tetragonal BaMnGa2Ge (space group P4/mmm, No. 123), (100) plane strained biaxially by +1.2%
functional: PBEsol
cell volume per atom: 21 A^3/atom

monoclinic Be2Pb2P3Sb (space group C2, No. 5), in the Be2Sn2P3Sb lattice
functional: r2SCAN
average distance from each atom to its closest neighbor: 2.295 angstrom
⟨d⟩ from the Pb site to its 4 NNs: 2.665 angstrom

rhombohedral MgCdO2 (space group R3m, No. 160), under an applied pressure of 4 GPa
functional: r2SCAN
remark: doubtful
average high-frequency dielectric constant: 3.967
long-wavelength index of refraction (isotropic average): 1.992

tetragonal CsLiMnTe2 (space group I-4m2, No. 119), (001) plane strained biaxially by +1.6%
functional: SevenNet-0 (machine-learned potential)
remark: not the ground state; without LO-TO splitting
highest-frequency Γ mode without LO–TO splitting: 248 cm-1

zinc-blende mercury selenide
functional: BEEF-vdW
cell volume per atom: 32 A^3/atom
observed: volume = 28.15 Å³/atom (diffraction)

tetragonal WPt3 (space group P4/mmm, No. 123)
functional: PBEsol
formation energy per atom: -0.3 eV/atom

hexagonal Au2Al (space group P63/mmc, No. 194)
functional: LDA
formation energy per atom: -0.3 eV/atom
observed: Au2Al (γ): formation enthalpy = -104.7 kJ/mol

orthorhombic HgCd3Te4 (space group Pmm2, No. 25)
functional: PBEsol
highest Gamma-point phonon wavenumber of the calculated cell: 153.3 cm-1

trigonal CaCu2As2 (space group P-3m1, No. 164), in the CaMn2As2 lattice
functional: SCAN
D(E) averaged from about 0.2 eV below to about 0.2 eV above E_F: 0.791 states/eV per atom

tetragonal PdNi2In (space group P4/mmm, No. 123)
functional: PBEsol+DMFT
calculated band gap: 0.0 eV

rhombohedral PdIn (space group R-3m, No. 166)
functional: vdW-DF3-opt2
D(E) averaged from about 0.2 eV below to about 0.2 eV above E_F: 0.405 states/eV per atom
average Fermi velocity: 8.082 10⁵ m/s
structural energy difference relative to the P213 form: 133.2 meV/atom

CuAl2-type Zr2Ni, +0.75% axial strain in the [110] direction
functional: r2SCAN
D(E) averaged from about 0.2 eV below to about 0.2 eV above E_F: 0.941 states/eV per atom
total energy per atom referenced to zero strain: 0.095 meV/atom
uniaxial normal stress (compression negative): 0.163 GPa

cubic barium stannate (space group Pm-3m, No. 221)
functional: vdW-DF3-opt1
cell volume per atom: 14 A^3/atom
observed: volume = 13.87 Å³/atom (diffraction)

tetragonal ScMnAsO (space group P4/nmm, No. 129)
functional: r2SCAN
softest optical mode frequency at q = 0 (negative if unstable): 41.93 cm-1

monoclinic Ge2SSe3 (space group C2/m, No. 12)
functional: r2SCAN+rVV10
ρ: 5.138 g cm⁻³
average distance from each atom to its closest neighbor: 2.496 angstrom
unit-cell edge length a: 13.66 angstrom
unit cell dimension b: 3.554 angstrom
c-axis lattice parameter: 12.28 angstrom
β angle of the conventional unit cell: 116.1 deg

monoclinic strontium orthogermanate (space group P21/m, No. 11)
functional: HSE06
remark: doubtful: it includes the strain energy of another functional's geometry
formation energy per atom: -2.5 eV/atom

tetragonal Ga5AsSb4 (space group I-4m2, No. 119)
functional: PET-MAD-S 1.6 (machine-learned potential)
C44: 41.51 GPa
polycrystalline Poisson's ratio ν (Hill average): 0.244
H_V (empirical estimate): 4.819 GPa
polycrystalline longitudinal sound velocity: 4.148 km/s
transverse sound velocity v_t of the polycrystalline aggregate: 2.415 km/s
Debye temperature from elastic constants: 263.8 K

rhombohedral Ti2V2Ru (space group R-3m, No. 166)
functional: HSE06
calculated band gap: 0.0 eV

trigonal Ca2YS3 (space group P-3m1, No. 164), -1.5% axial strain in the [0001] direction
functional: PET-OMat-S (machine-learned potential)
total energy per atom referenced to zero strain: 1.444 meV/atom
uniaxial normal stress (compression negative): -1.367 GPa

rhombohedral K2BaMoWO8 (space group R3m, No. 160)
functional: TPSS
remark: doubtful: it includes the strain energy of another functional's geometry
formation energy per atom: -2.3 eV/atom

tetragonal PbSn4SeTe4 (space group I4mm, No. 107), (100) plane strained biaxially by +3%
functional: r2SCAN
cell volume per atom: 34 A^3/atom

FeB-type hafnium monosilicide (space group Pnma, No. 62)
functional: PET-MAD-S 1.6 (machine-learned potential)
highest Gamma-point phonon wavenumber of the calculated cell: 415.9 cm-1

cubic NiSn2 (space group Fm-3m, No. 225)
functional: WC
calculated band gap: 0.0 eV

tetragonal Ag2InAuSn2 (space group P-4m2, No. 115)
functional: PBEsol
D(E) averaged from about 0.2 eV below to about 0.2 eV above E_F: 0.374 states/eV per atom

Cu2ZnI2Cl2 (space group Cmm2)
functional: MS-B86bl
formation energy per atom: -0.4 eV/atom

tetragonal W3TiCN3 (space group P4mm, No. 99), in the Hf3TiCN3 lattice
functional: HSE06
calculated band gap: 0.0 eV

tetragonal La2NbVO8 (space group I-4m2, No. 119)
functional: PBEsol+U
remark: doubtful: it includes the strain energy of another functional's geometry
alloy formation enthalpy from the I41/amd parent compounds LaVO4 and LaNbO4: 3.268 meV/atom

rhombohedral Ca2AuO2Br (space group R-3m, No. 166)
functional: BEEF-vdW
formation energy per atom: -2.2 eV/atom

HP1-silicon disulfide, +2.4% strain along the [010] axis, no transverse cell relaxation
functional: N12-SX
calculated lowest direct bandgap: 4.667 eV

Ba2LaTaO6 (space group C2/m)
functional: PBEsol
softest optical mode frequency at q = 0 (negative if unstable): 64.80 cm-1

tetragonal Rh3CuAl2 (space group P4/mmm, No. 123)
functional: r2SCAN
D(E) averaged from about 0.4 eV below to about 0.4 eV above E_F: 0.549 states/eV per atom

Co4P4SeS3 (space group R3)
functional: optPBE-vdW
formation energy per atom: -0.6 eV/atom